At the B3LYP level, a neutral Br vacancy (VBr) (site 1 of 2) in WCl2Br2 (#71) (supercell of 30 atoms) (remark: doubtful) shows a calculated largest energy gap near the Fermi level of 0.897 eV, a cell spin magnetic moment of 0.250 μB and a max. atomic spin moment m_s of 0.037 μB.
According to DFT (LDA), rhombohedral KNbO3 (R3m) has a calculated largest energy gap near the Fermi level of 2.256 eV and a calculated HOMO-LUMO energy gap ΔE_HL of 2.256 eV.
At the DFT-HSE06 level, Mg substituting for Cd in CdHg2STe2 (Cm) (1 in 6) shows a calculated largest energy gap near the Fermi level of 0.704 eV and a calculated HOMO-LUMO energy gap ΔE_HL of 0.704 eV.
At the DFT-r2SCAN level, a Cd atom occupying a Sc lattice site (CdSc) in Rb2ScAgF6 (#148) (1 out of 4) shows a calculated largest energy gap near the Fermi level of 3.277 eV and a calculated HOMO-LUMO energy gap ΔE_HL of 0.000 eV.
According to DFT-PBEsol, a neutral Si vacancy (VSi) (site 2 of 3) in a sheet of SiAs (supercell of 36 atoms) has a calculated largest energy gap near the Fermi level of 0.852 eV and a calculated HOMO-LUMO energy gap ΔE_HL of 0.202 eV.
According to PBEsol+D3(BJ), a P atom occupying an O lattice site (PO) (next to 1 Te) in gamma-TeO2 (1 out of 16) (remark: doubtful) has a calculated largest energy gap near the Fermi level of 1.320 eV. When undoped TeO2 (α, P41212) is measured, the optical gap is 3.75 eV.
According to SOGGA, Te substituting for Ge in ilmenite-type ZnGeO3 (R-3) (1 in 8) has a calculated largest energy gap near the Fermi level of 1.265 eV and a calculated HOMO-LUMO energy gap ΔE_HL of 1.265 eV.
According to DFT-HSE06, a neutral Cl vacancy in Eu2H3Cl (P-3m1) (24-atom cell) has a calculated largest energy gap near the Fermi level of 0.222 eV, a calculated HOMO-LUMO energy gap ΔE_HL of 0.077 eV, a cell spin magnetic moment of 57 μB and a max. atomic spin moment m_s of 6.727 μB.
According to DFT-HSE06, a Ge atom occupying a P lattice site (Ge_P) in LiPVO4F (#2) (1 out of 4) (remark: doubtful) has a calculated largest energy gap near the Fermi level of 2.141 eV.
At the DFT-PBEsol level, Al substituting for Mg in MgZrO3 (R-3) (1 in 8) shows a calculated largest energy gap near the Fermi level of 4.035 eV and a calculated HOMO-LUMO energy gap ΔE_HL of 0.306 eV.
According to DD-RSH-CAM, a neutral O vacancy (site 2 of 4) in Lu2Si2O7 (P41212) (44-atom cell) has a calculated largest energy gap near the Fermi level of 5.476 eV and a calculated HOMO-LUMO energy gap ΔE_HL of 5.476 eV. In the lab, undoped Lu2Si2O7 (C2/m) shows an optical gap of 7.15 eV (10 K, exciton peak in synchrotron VUV luminescence excitation).
At the DD-RSH-CAM level, Fe substituting for Zr in ZrGeO4 (C2/c) (1 in 4) (remark: doubtful) shows a calculated largest energy gap near the Fermi level of 4.670 eV.
At the DFT-HSE06 level, ordered Mg0.25Zn0.75Se0.75Te0.25 (#160) shows a calculated largest energy gap near the Fermi level of 1.677 eV and a calculated HOMO-LUMO energy gap ΔE_HL of 1.677 eV.
According to rVV10, a neutral native O interstitial (O_i) in LuAlNb2O8 (#1) (supercell of 36 atoms) has a calculated largest energy gap near the Fermi level of 2.956 eV and a calculated HOMO-LUMO energy gap ΔE_HL of 2.956 eV.
At the r²SCAN+rVV10 level, MgCd4S3Se2 (Cm) shows a calculated largest energy gap near the Fermi level of 1.625 eV and a calculated HOMO-LUMO energy gap ΔE_HL of 1.625 eV.
According to DFT-HSE06, Ga2B4As3Sb3 (#156) has a calculated largest energy gap near the Fermi level of 0.920 eV and a calculated HOMO-LUMO energy gap ΔE_HL of 0.920 eV.